| Formula | Space group | System | Method | Remark | Result | expt. |
|---|---|---|---|---|---|---|
| tetragonal ScTi4Tl5 | P4/mmm | - | r²SCAN | doubtful: the cells may be in different spin or electronic states, so their differences needn't come from the stated change | net magnetic moment 0.1 μB per atom | - |
| NaLiZnSe2 | P3m1 | - | PBEsol | - | formation energy -1.0 eV per atom | - |
| Ti5Ir6Cu | Immm | - | HSEsol | - | calculated band gap 0.0 eV | - |
| orthorhombic C14H8N2Se3 | Pca21 | at 4 GPa | MS0 | - | mean electron effective mass 2.42 electron masses | - |
| rhombohedral Nb5W2 | R-3m | - | PET-MAD-S 1.6 (machine-learned potential) | - | volume 18 Å³ per atom | - |
| orthorhombic Ag3InAl2Se6 | I212121 | - | HSEsol | - | calculated band gap 1.6 eV | - |
| alpha-tin monoxide | P4/nmm | - | LDA | - | density of states within about 0.2 eV of the Fermi level 0.067 states/eV per atom | - |
| rhombohedral Na2Li2SrP2 | R-3m | - | rSCAN | - | calculated band gap 1.5 eV | - |
| rhombohedral GeSb2S4 | R3m | - | r2SCAN+rVV10 | - | formation energy -0.3 eV per atom | - |
| alpha-SrSiO3 | C2/c | -0.5% biaxial strain in the (010) plane | PBEsol | doubtful | hole mass (harmonic mean over directions) 3.956 m_e | - |
| tetragonal Ta2VMo5 | I4/mmm | - | PBEsol | - | density of states within about 0.2 eV of the Fermi level 0.532 states/eV per atom; shear modulus (Hill average) 104.0 GPa; Young's modulus (Hill average) 274.6 GPa; elastic constant C11 381.6 GPa; elastic constant C12 218.4 GPa; elastic constant C13 162.1 GPa | - |
| trigonal ordered ZrS1.5Se0.25Te0.25 | P3m1 | - | r2SCAN+rVV10 | - | formation energy -1.7 eV per atom | - |
| Cd3Zn2Se4Te | Imm2 | - | GW (G₀W₀@HSE06) | - | calculated band gap 1.6 eV | - |
| cubic calcium pyrotantalate | Fd-3m | +0.8% uniaxial strain along [111] | PET-MAD-S 1.6 (machine-learned potential) | - | volume 13 Å³ per atom | unstrained Ca2Ta2O7 (Fd-3m): volume 12.67 Å³/atom (diffraction) |
| orthorhombic Pt3Pd2In | Fddd | at 7.5 GPa | PBEsol | - | density of states within about 0.4 eV of the Fermi level 0.799 states/eV per atom | - |
| C22H18O2 | P-1 | at 3 GPa | r2SCAN+D3(BJ) | - | volume 8 Å³ per atom | C22H18O2 (P-1) at ambient pressure: volume 9.35 Å³/atom (100 K, diffraction) |
| VHfS4 | I-4 | spins alternating (110) planes | PBEsol | - | density 4.107 g/cm³; mean distance to the nearest neighbour 2.225 Å | - |
| hexagonal CsCdCO3F | P-6m2 | - | r²SCAN | - | calculated smallest direct gap 2.066 eV | - |
| rhombohedral PbSrSTe | R3m | - | MS1 | - | volume 32 Å³ per atom | - |
| orthorhombic ordered Sn0.5Ge0.5Se0.5Te0.5 | Pmmm | at 2 GPa | r²SCAN | - | longest distance from Sn to its first shell of neighbours 2.973 Å; change in volume -3.432 % | - |
| tetragonal Pd8Mn | I4/mmm | spins alternating (001) planes | r²SCAN | - | calculated band gap 0.0 eV | - |
| triclinic C10H8ClP3 | P-1 | - | r2SCAN+D3(BJ) | without LO-TO splitting | highest zone-center phonon frequency 3208 cm⁻¹ | - |
| rhombohedral Ta5C3As2 | R-3m | - | PET-OMat-S (machine-learned potential) | - | elastic constant C44 169.5 GPa; Poisson's ratio (Hill average) 0.258; longitudinal speed of sound in a polycrystal 5.524 km/s; transverse speed of sound in a polycrystal 3.154 km/s; elastic Debye temperature 435.9 K | - |
| tetragonal Sc2FeAl4Ga2 | I4/mmm | - | SevenNet-l3i5 (machine-learned potential) | - | elastic constant C44 16.29 GPa; Poisson's ratio (Hill average) 0.358; longitudinal speed of sound in a polycrystal 5.609 km/s; transverse speed of sound in a polycrystal 2.634 km/s; elastic Debye temperature 341.9 K | - |
| YNi2O6 | P-31m | - | r²SCAN | - | formation energy -1.6 eV per atom | - |
| Cs2TeO4 | I4/mmm | - | SevenNet-0 (machine-learned potential) | doubtful: it relaxed to a cell whose proportions differ from the given one's by over 8% | lowest optical phonon at the zone centre (negative if imaginary) 62.26 cm⁻¹ | - |
| orthorhombic Nb3Ru5Ni4 | Pmmm | -3% biaxial strain in the (100) plane | WC | - | density of states within about 0.4 eV of the Fermi level 0.844 states/eV per atom | - |
| BeFe2Si | Fm-3m | - | r²SCAN | - | calculated band gap 0.0 eV | - |
| SnSi3 | P-4m2 | - | GFN1-xTB (tight binding) | - | elastic constant C44 38.77 GPa; Poisson's ratio (Hill average) 0.320; Vickers hardness (empirical estimate) 4.963 GPa; longitudinal speed of sound in a polycrystal 5.957 km/s; transverse speed of sound in a polycrystal 3.067 km/s; elastic Debye temperature 353.9 K | - |
| tetragonal BTO | - | - | AM05 | - | formation energy -3.3 eV per atom | formation enthalpy -1659.8 kJ/mol (298 K) |
| Fe7Co2 | P-3m1 | - | PBEsol | - | density of states within about 0.2 eV of the Fermi level 0.642 states/eV per atom; spin polarisation near the Fermi level 13.31 %; largest spin moment on one atom 2.539 μB | - |
| rhombohedral Ca2FePtO6 | R-3 | - | r²SCAN | - | net magnetic moment 0.4 μB per atom | - |